{"formula": "Mg2RuSn", "sg": "P6_3/mmc", "xc": "r2SCAN", "compression modulus [GPa]": 91}
{"formula": "orthorhombic silver chromate", "xc": "r²SCAN+rVV10", "compression modulus [GPa]": 74, "lab value": "bulk modulus 52 GPa (powder, 295 K, X-ray diffraction in a diamond-anvil cell to 3.5 GPa)"}
{"formula": "Hg2Ge2AsP3", "sg": "C2", "xc": "r2SCAN", "compression modulus [GPa]": 71}
{"formula": "Ta6Co7", "sg": "R-3m", "xc": "r2SCAN", "compression modulus [GPa]": 211}
{"formula": "Tm3Ni3Al", "sg": "Cmcm", "xc": "r2SCAN", "compression modulus [GPa]": 98}
{"formula": "Mg2ZnSeS2", "sg": "Cmc21", "xc": "r²SCAN+rVV10", "compression modulus [GPa]": 63}
{"formula": "Li3Cd8", "sg": "R-3m", "xc": "r²SCAN+rVV10", "compression modulus [GPa]": 52}
{"formula": "CaCu2O2", "sg": "I4_1/amd", "xc": "r²SCAN+U+rVV10", "compression modulus [GPa]": 98}
{"formula": "Ba4PdO6", "sg": "R-3c", "xc": "r2SCAN", "compression modulus [GPa]": 84}
{"formula": "langasite", "sg": "P3", "xc": "r2SCAN", "compression modulus [GPa]": 95}
{"formula": "CaMn2Ge2", "sg": "I4/mmm", "xc": "PBEsol", "compression modulus [GPa]": 93}
{"formula": "Lu5Co2B6", "sg": "R-3m", "xc": "r2SCAN", "compression modulus [GPa]": 117}